DFT results

HoPt2 (space group Fd-3m)
functional: r²SCAN
volume: 18.4 Å³/atom
experiment: volume = 18.19 Å³/atom (diffraction)

scheelite-type MoCaO4 (space group I41/a)
functional: r²SCAN
bulk modulus: 84 GPa
experiment: bulk modulus = 80 GPa

BiTlS2 (space group R-3m)
functional: HSE06, corrected for spin-orbit coupling
calculated band gap: 0.42 eV
experiment: band gap = 0.4 eV

elpasolite FeNaCs2Cl6
functional: B3LYP
volume: 29.8 Å³/atom
experiment: volume = 27.64 Å³/atom (300 K, diffraction)

FeBr2 (space group P-3m1)
functional: r2SCAN+D3
remark: D3 may have made this false
calculated band gap: 0.80 eV

perovskite OsNaO3
functional: vdW-DF2
volume: 11.6 Å³/atom

Fe2GeO4 (space group Fd-3m)
functional: r2SCAN+rVV10
net magnetic moment: 1.14 μB/atom

Pt3Ta (space group P21/m)
functional: HSE
formation energy: -0.86 eV/atom

rock-salt YbAs
functional: AM05
spin moment of Yb: 0.00 μB
experiment: ordered moment = 0.85 μB (rock salt, for Yb, earlier experiment)

NaCl-type NaBr
functional: r2SCAN+D4
highest phonon at Γ with LO-TO splitting: 210 cm⁻¹
LO phonon at Γ: 210 cm⁻¹
experiment: zone-centre LO phonon = 209 cm⁻¹ (infrared reflectivity oscillator fit)

WMnO4 (space group P2/c)
functional: LAK
isotropic shear modulus: 51.0 GPa
isotropic Young's modulus: 136 GPa
isotropic Poisson's ratio: 0.334
elastic constant C11: 205 GPa
elastic constant C12: 92.9 GPa
elastic constant C13: 107 GPa

marcasite-type RuP2 (space group Pnnm)
functional: rVV10
lattice constant a: 5.181 Å
lattice constant b: 5.981 Å
lattice constant c: 2.943 Å
experiment: a = 5.117, b = 5.891, c = 2.871 Å (diffraction, on the paper's own axes)

H4B2O4 (space group P21/c)
functional: DFT-LDA
formation energy: -1.61 eV/atom
experiment: H4B2O4 (phase not stated): formation enthalpy = -1410 kJ/mol (single crystal, 298.15 K, solution reaction calorimetry)

Na2SO4-V
functional: BLYP
electronic permittivity: 2.22

CsCl-type CsBr
functional: B3LYP
highest phonon at Γ with LO-TO splitting: 97.7 cm⁻¹
LO phonon at Γ: 97.7 cm⁻¹
experiment: zone-centre LO phonon = 112 cm⁻¹ (infrared reflectivity oscillator fit)

L12 PbPd3
functional: GGA-PBEsol
formation energy: -0.30 eV/atom
experiment: formation enthalpy = -118 kJ/mol (give or take 0.032, by direct synthesis calorimetry)

NbBr5 (space group P-1), on the r2SCAN+rVV10 structure
functional: G0W0@r2SCAN, plus r2SCAN's shift by spin-orbit coupling
calculated least direct gap: 2.95 eV

Sr (space group Fm-3m)
functional: B3LYP
bulk modulus: 10 GPa
experiment: bulk modulus = 12 GPa (fcc)

FeNbSb half-Heusler
functional: AM05
elastic constant C33: 345 GPa
elastic constant C44: 71.9 GPa
elastic constant C66: 71.9 GPa

β-pyrochlore Os2RbO6
functional: r²SCAN
longitudinal speed of sound: 5.88 km/s
transverse speed of sound: 3.43 km/s
Debye temperature: 466 K
experiment: Debye temperature = 230 K (beta-pyrochlore, powder, 1 K, calorimetric, specific heat)

skutterudite CoAs3 (space group Im-3)
functional: LAK
remark: without LO-TO splitting
highest zone-center phonon frequency: 303 cm-1

B2 CsI
functional: HSE
volume: 50.2 Å³/atom
experiment: volume = 47.62 Å³/atom (diffraction)

TiAg2Cs2S4 (space group P42/mcm)
functional: vdW-DF3-opt2
formation energy: -1.09 eV/atom

Dy-211 (CuDy2BaO5)
functional: r2SCANh
remark: 4f moments left out
spin moment of Cu: 0.68 μB

C14 ScMn2 (space group P63/mmc)
functional: GGA-PBEsol
spin moment of Mn: 0.87 μB

AlNdO3 perovskite (space group R-3c)
functional: revPBE+D3
volume: 10.7 Å³/atom
experiment: volume = 10.69 Å³/atom (diffraction)

gamma-CuBr (space group F-43m)
functional: B3LYP
static dielectric constant: 7.7
experiment: static permittivity = 7.9 (sphalerite)

rutile OsO2
functional: r2SCAN0
remark: in its own antiferromagnetic order
net magnetic moment: 0.00 μB/atom

zinc-blende CdS (space group F-43m)
functional: HSE06+D3
Debye temperature: 216 K
experiment: CdS (P63mc): Debye temperature = 215 K (from elastic constants, low-temperature limit, T = 0)

Cr3Si-type Mo3Si
functional: DFT-LDA
lattice constant a: 4.834 Å
experiment: a = 4.89 Å (cubic)

Cs3Sb2Br9 (space group P-3m1)
functional: r2SCAN+rVV10
volume: 36.6 Å³/atom
experiment: volume = 37.80 Å³/atom (diffraction)

wolframite WNiO4
functional: r2SCANh
spin moment of Ni: 1.70 μB
experiment: ordered moment = 2.25 μB (single crystal, for Ni, single-crystal neutron diffraction)